Simulation summary

With PBE, we obtain for Hf₂Li₂O₅ (P4/mmm) an E_form of -2.71 eV per atom. With PET-OMat-S (machine-learned potential), we obtain for CdGeS₃ (R3m) (remark: doubtful: it includes the strain energy of another functional's geometry) an E_form of -0.13 eV per atom. Calculations on silica (P6₄22) with PBE yield an E_form of -2.79 eV per atom. When SiO2 (low-quartz, P3121) is measured, the formation enthalpy is -910.6 kJ/mol (298 K). With PBE+U, we obtain for Co₄CrO₈Sb (C2/m) an E_form of -1.69 eV per atom. Calculations on Pb₉Si₆Sn (P3m1) with MS2 (remark: doubtful: it includes the strain energy of another functional's geometry) yield an E_form of 0.55 eV per atom. With PBE, we obtain for Al₂BaHfO₆ (I-42m) (remark: doubtful: it includes the strain energy of another functional's geometry) an E_form of -2.95 eV per atom. Calculations on NiS₃Sb (C2/m) with rev-vdW-DF2 yield an E_form of -0.23 eV per atom. With r2SCAN, we obtain for NiTi₂ (I4/mcm) an E_form of -0.27 eV per atom. As measured, NiTi2 (Fd-3m) has a formation enthalpy of -75.9 kJ/mol (solution calorimetry in liquid Al). Calculations on Co₂Fe₂Pd (R3m) with PBEsol (remark: doubtful: two programs disagree under PBEsol) yield an E_form of 0.11 eV per atom. With AM05, we obtain for Hf₂N₆Nb₃Ti (P3m1) (remark: doubtful: it includes the strain energy of another functional's geometry) an E_form of -1.46 eV per atom. With SevenNet-0 (machine-learned potential), we obtain for FSbSr₂ (P4/mmm) an E_form of -2.04 eV per atom. With LDA, we obtain for LiAgCO3 (Pm) (remark: doubtful: it includes the strain energy of another functional's geometry) an E_form of -1.44 eV per atom.